compound, symmetry, case, functional, remark, result, measured
tetragonal ZnBi₂O₆, "P4₂/mnm, No. 136", ε_biax = +2% in the (001) plane, PET-OMat-S (machine-learned potential), -, total energy per atom referenced to zero strain 5.572 meV atom⁻¹; mean in-plane stress σ∥ (positive = tensile) 3.230 GPa, -
monoclinic BiSb₃Te₆, "Cm, No. 8", ε_biax = +1% in the (001) plane, PBE+D3(BJ), "doubtful: the k-mesh, or the interpolation on it, may be too coarse", density of states within about 0.2 eV of the Fermi energy 0.057 states/eV per atom, -
rhombohedral PtNiSi₄, "R3̄m, No. 166", -, DFT (PBEsol), -, density of states within about 0.2 eV of the Fermi energy 0.322 states/eV per atom, -
sigma-phase Ta₂Al, -, -, DFT (PBEsol), doubtful: it includes the strain energy of another functional's geometry, E_form -0.23 eV/atom, "formation enthalpy -34.2 kJ/mol (298 K, Knudsen effusion mass spectrometry)"
Na2H3CO4F, P21/m, -, vdW-DF-cx, doubtful, mh* (harmonic average over directions) 5.735 m_0, -
trigonal VBGe₂, "P3m1, No. 156", -, r2SCAN meta-GGA, -, E_form 0.34 eV/atom, -
4H-SiC, "P6₃mc, No. 186", pressurized to 10 GPa, Tersoff (force field), without LO-TO splitting, ω_max(Γ) 1024 cm^-1, "SiC (3-layer polytype, F-43m) at ambient pressure: highest zone-centre phonon 795 cm⁻¹ (Raman)"
hexagonal FeSi, "P6₃/mmc, No. 194", -, DFT-LDA, -, computed VBM–CBM gap 0.00 eV, "FeSi (cubic, P213): band gap 0.06 eV (approximate, below 100 K; gap closes at higher temperature)"
zinc-blende InP, F-43m, +2% uniaxial strain along [111], DFT (PBEsol), -, unit cell dimension a 5.901 Å; mass density 4.714 g/cm3; mean nearest-neighbour distance 2.551 Å; shortest bond length from P to its first coordination sphere 2.551 Å; maximum distance from P to its first-shell neighbors 2.570 Å; mean lateral strain ε_lat -0.444 %, "unstrained InP (cubic, F-43m): a = 5.87 Å (single crystal), density 4.81 g/cm³ (300 K)"
GeBiSbTe₄, -, ultrathin sheet, optB88-vdW, -, computed min. direct gap 0.620 eV, -
FeCoPdRh, Pmmm, -, PET-OMat-S (machine-learned potential), -, V/N 13.3 Å³ per atom, -
BaSrF4, P4/mmm, +2% biaxial strain in the (100) plane, PET-MAD-S 1.6 (machine-learned potential), -, V/N 18.4 Å³ per atom, -
monoclinic ordered Ga₁.₅Al₀.₅O₃, "Cm, No. 8", [010] axis strained uniaxially by -1.2%, DFT (PBE), doubtful, mh* (harmonic average over directions) 3.986 m_0, -
monoclinic InGa₂As₃, "Pm, No. 6", "Pm ordering, 44% unlike pairs", r2SCAN meta-GGA, -, computed VBM–CBM gap 0.41 eV, -
trigonal ordered Cd₀.₅Zn₀.₅O, "P3m1, No. 156", -, DFT (PBE), -, V/N 14.5 Å³ per atom, -
BaRhAgAs2, I-4m2, -3% biaxial strain in the (001) plane, DFT (PBE), -, V/N 22.7 Å³ per atom, -
HfZrMo2N4, Pmm2, -, r2SCAN meta-GGA, -, maximum distance from N to its first-shell neighbors 2.249 Å, -
monoclinic Mg₄HfSiO₈, "C2/m, No. 12", -, MACE-MPA-0 (machine-learned potential), -, E_form -2.95 eV/atom, -
trigonal ordered In₀.₅Al₀.₅N, "P3m1, No. 156", [0001] axis strained uniaxially by -3%, DFT (PBEsol), -, mean lateral strain ε_lat 0.913 %, -
ZnCl2, -, sheet, DFT-LDA, -, conduction band minimum below the vacuum level 3.22 eV, -
hexagonal ordered Hf₀.₅Ti₀.₅N, "P6̄m2, No. 187", -, rVV10, -, density of states within about 0.2 eV of the Fermi energy 0.283 states/eV per atom, -
Td-WTe₂, -, [010] axis strained uniaxially by +2%, PBE+D3(BJ), -, maximum distance from W to its first-shell neighbors 2.870 Å; mean lateral strain ε_lat -0.731 %, -
HfSiO4, Fmmm, -0.8% uniaxial strain along [010], optB88-vdW, -, computed min. direct gap 4.127 eV, -
cubic Au₄AsF, "P4̄3m, No. 215", -, DFT (PBE), -, computed min. direct gap 0.295 eV, -